[PET-OMat-S (machine-learned potential)] MoAl2 (P4/mmm): volume = 19.1 Å³ per atom
[PBE] HfCaNP (R3m): volume = 16.6 Å³ per atom
[LDA] Nb2S5 (Pmmn): volume = 24.5 Å³ per atom
[r2SCAN] Co (Fm-3m): volume = 10.9 Å³ per atom [lab value: volume 11.17 Å³/atom (diffraction)]
[PET-OMAD-S (machine-learned potential)] TaNbAl10 (P312): volume = 15.9 Å³ per atom
[MACE-MPA-0 (machine-learned potential)] TiCdAg2O4 (P-3m1): volume = 14.0 Å³ per atom
[PBEsol] Si8Ge7C (F-43m), (001) in-plane biaxial strain of +1%: volume = 20.0 Å³ per atom
[PBEsol] SiGe (Pmma), (010) in-plane biaxial strain of -2%: volume = 20.8 Å³ per atom
[r2SCAN] MnAs (Fm-3m): volume = 17.8 Å³ per atom [lab value: MnAs (Pnma): volume 16.73 Å³/atom (diffraction)]
[CHGNet 0.3.0 (machine-learned potential)] ZrTiCo2Si4 (Pm), +2% biaxial strain in the (100) plane: volume = 13.7 Å³ per atom
[PBE] Al9MoTaTi (Fmm2): volume = 15.6 Å³ per atom
[PBEsol] MoCr2O9 (P4/mmm), at 2.5 gigapascals: volume = 12.1 Å³ per atom